Computed values

* orthorhombic CoNi3B2 in Fmm2, (110) face, 5.4 Å thin film: DFT (PBEsol) net magnetic moment μ 0.10 μB per atom
* tetragonal CsMn2P2 in I4/mmm, (101) face, 7.4 Å thin film: DFT (LDA) net magnetic moment μ 0.97 μB per atom
* Cr2GaC MAX phase in P6_3/mmc, (10-10) face, 4.9 Å thin film: DFT (r2SCAN) net magnetic moment μ 0.96 μB per atom
* orthorhombic ZnAlCrS4 in Imma: DFT (PBE) net magnetic moment μ 0.43 μB per atom
* L10 NiPt in P4/mmm, (110) surface, 9.5 Å film: vdW-DF-cx net magnetic moment μ 0.55 μB per atom
* trigonal CoSO in P3m1: PBE+D3(BJ) net magnetic moment μ 0.07 μB per atom
* monoclinic VSn4S10 in C2/m, free-standing 2D crystal, 1-layer-thick film: DFT (LDA) net magnetic moment μ 0.07 μB per atom
* awaruite (FeNi3): SCAN net magnetic moment μ 1.33 μB per atom; vs measured: saturation moment per atom = 1.183 μB (magnetic induction)
* hexagonal CrSn2 in P6_222: DFT (PBE) net magnetic moment μ 0.88 μB per atom
* Heusler MnRh2Ge in Fm-3m: DFT (r2SCAN) net magnetic moment μ 1.25 μB per atom; vs measured: saturation moment per atom = 1.155 μB (saturation magnetisation)
* Heusler ZrCo2Sn in Fm-3m: r2SCAN+rVV10 net magnetic moment μ 0.50 μB per atom; vs measured: saturation moment per atom = 0.45 μB (polycrystal, SQUID magnetometry)
* FeMoSi2, slab cut parallel to the (001) plane, thickness t ≈ 9 Å (ordered-cell indices): DFT (r2SCAN) net magnetic moment μ 0.66 μB per atom
* Co, slab cut parallel to the (110) plane, ≈9 Å thick, Co → Cu substitution at the outermost Co sites: DFT (PBEsol) net magnetic moment μ 1.15 μB per atom
* Rh, (111) film, about 9 Å thick, with Co for the outermost Rh: DFT (PBE) net magnetic moment μ 1.36 μB per atom
* monoclinic FeSiO3 in C2/c, (001) face, 7.5 Å thin film: r2SCAN+rVV10 net magnetic moment μ 0.80 μB per atom
* monoclinic MnNiCl2Br2 in C2/m: r2SCAN+rVV10 net magnetic moment μ 1.17 μB per atom